When hübnerite (MnWO4) is calculated with BLYP (remark: the highest polar mode's), the zone-center transverse-optic mode frequency ωTO is 766 cm^-1.

When wurtzite ZnO is calculated with rVV10, the a is 3.286 Å and the cell length c is 5.318 Å. Experimentally, it has a = 3.25, c = 5.21 Å.

When Mn3Sn [No. 194] is calculated with HSE06 hybrid DFT (remark: in its own antiferromagnetic order), the net magnetization is 0.00 Bohr magnetons per atom.

We ran PBE+D3 on Na2ZnGe2S6 [No. 9] and found that its E_form is -0.75 eV atom⁻¹.

We ran r2SCANh on Ba2V4Te3O18 [No. 15] (with r2SCAN cell and atomic positions) and found that its calculated energy band gap is 3.97 eV.

We ran G₀W₀@HSE06 on NdN [No. 225] (with r2SCAN cell and atomic positions) (remark: 4f levels left out) and found that its calculated energy band gap is 0.85 eV.

We ran vdW-DF2 on Li2B4O7 [I41cd] and found that its a is 9.590 Å and its cell length c is 10.748 Å. As measured, it has a = 9.47, c = 10.279 Å (diomignite, natural mineral).

We ran r2SCAN meta-GGA on orthorhombic PtSi [Pnma] and found that its E_form is -0.69 eV atom⁻¹. Experimentally, PtSi (Pnma) has a formation enthalpy of -120 kJ/mol (298.15 K).

We ran r2SCANh on Sb2O3 [No. 227] and found that its a is 11.303 Å. As measured, Sb2O3 (Fd-3m) has a = 11.16 Å (D6_1 (cubic), diffraction).

When CsCl-type HfCo is calculated with revPBE, the net magnetization is 0.47 Bohr magnetons per atom.

When Pt2Al3 [No. 164] is calculated with optB86b-vdW, the a is 4.218 Å and the cell length c is 5.222 Å. When Pt2Al3 (P-3m1) is measured, a = 4.207, c = 5.173 Å (Ni2Al3 type, powder XRD with LaB6 standard).

We ran optB86b-vdW on Sr(OH)2 [No. 62] and found that its E_form is -1.94 eV atom⁻¹. Experiment gives it a formation enthalpy of -959 kJ/mol (298 K).

We ran vdW-DF3-opt2 on rock-salt PbTe and found that its longitudinal sound velocity is 3.09 km s⁻¹, its transverse speed of sound is 1.79 km s⁻¹ and its Debye temperature TD is 172 K. Experiment gives it a longitudinal speed of sound of 2900 m/s (NaCl type), a transverse speed of sound of 1600 m/s (NaCl type) and a Debye temperature of 130 K (rock salt, 300 K).

When beta-SiC is calculated with revTPSS, the E_form is -0.31 eV atom⁻¹. Measurements on it find a formation enthalpy of -65.3 kJ/mol (β, cubic, 298 K).

We ran AM05 on Nb3Au [No. 223] and found that its volume per atom is 17.3 Å³/atom. As measured, it has a volume of 17.73 Å³/atom (diffraction).

We ran DFT (PBEsol) on pyrite-type NiS2 [Pa-3] and found that its bulk elastic modulus is 121 GPa. Experimentally, it has a bulk modulus of 109 GPa (vaesite, linear P-V fit to 4 GPa, static compression).

When monticellite (CaMgSiO4) [No. 62] is calculated with BEEF-vdW, the volume per atom is 12.6 Å³/atom. Measurements on CaMgSiO4 (Pnma) find a volume of 12.20 Å³/atom (diffraction).

We ran r2SCAN, corrected for spin-orbit coupling on Gd4GaSbS9 [Aea2] and found that its calculated energy band gap is 2.44 eV. In experiments on it, the band gap is 2.41 eV (orthorhombic).

When rock-salt CaSe is calculated with PBE0 (remark: without LO-TO splitting), the highest optical phonon frequency at Γ is 177 cm^-1. When it is measured, the highest zone-centre phonon is 168 cm⁻¹ (single crystal, infrared reflection).

We ran HSEsol on NaIn(TeO3)2 [Pbca] and found that its volume per atom is 14.6 Å³/atom. Experiment gives it a volume of 14.96 Å³/atom (298 K, diffraction).

We ran rev-vdW-DF2 on Ba2YCu3O7 [No. 47] (remark: without LO-TO splitting) and found that its highest optical phonon frequency at Γ is 574 cm^-1.

When orthorhombic bixbyite Mn2O3 is calculated with r2SCAN meta-GGA, the a is 9.435 Å, the unit-cell edge length b is 9.433 Å and the cell length c is 9.419 Å. Experiment gives it a = 9.408, b = 9.449, c = 9.374 Å (2 K, neutron powder diffraction, on the paper's own axes).

We ran revPBE+D3 on K4Nb2S11 [No. 29] and found that its calculated minimum vertical gap between the valence and conduction bands is 1.41 eV.

We ran HSE06+D3 on Tb3Fe5O12 garnet and found that its shear modulus (isotropic average) is 81.3 GPa, its polycrystalline Young's modulus E is 211 GPa, its ν_iso is 0.299, its elastic modulus C11 is 287 GPa, its elastic modulus C12 is 119 GPa and its elastic modulus C13 is 119 GPa.

When cohenite (Fe3C) is calculated with r2SCAN0, the spin moment per Fe atom is 3.26 μB.

When fluorite-type SrCl2 is calculated with PBE0, the bulk elastic modulus is 36 GPa. In the lab, SrCl2 (Fm-3m) shows a bulk modulus of 36 GPa (fluorite, 298 K, isothermal, from single-crystal constants, Brillouin scattering elastic constants).

We ran PBE+D3 on vacancy-ordered double perovskite Cs2SnBr6 and found that its volume per atom is 36.0 Å³/atom.

When Cs2ZnGe3Se8 [No. 19] is calculated with r2SCANh, the calculated energy band gap is 2.40 eV. As measured, it has a band gap of 2.31 eV (orthorhombic).

We ran rVV10 on YNi2B2C [No. 139] and found that its elastic modulus C33 is 264 GPa, its elastic modulus C44 is 59.8 GPa and its elastic modulus C66 is 124 GPa. Measurements on it find a C33 of 261 GPa (single crystal, 300 K, resonant ultrasound spectroscopy), a C44 of 64.4 GPa (single crystal, 300 K, resonant ultrasound spectroscopy) and a C66 of 142 GPa (300 K, ultrasound).

When CsSCN [Pnma] is calculated with r2SCAN0, the calculated minimum vertical gap between the valence and conduction bands is 6.53 eV.

When tetragonal spinel Mn3O4 is calculated with r2SCAN meta-GGA (remark: without LO-TO splitting), the highest optical phonon frequency at Γ is 629 cm^-1. In experiments on Mn3O4 (I41/amd), the highest zone-centre phonon is 660 cm⁻¹ (tetragonal spinel, single crystal, 300 K, Raman scattering).

When wurtzite ZnS is calculated with vdW-DF2, the a is 3.935 Å and the cell length c is 6.469 Å. When it is measured, a = 3.81, c = 6.26 Å (wurtzite).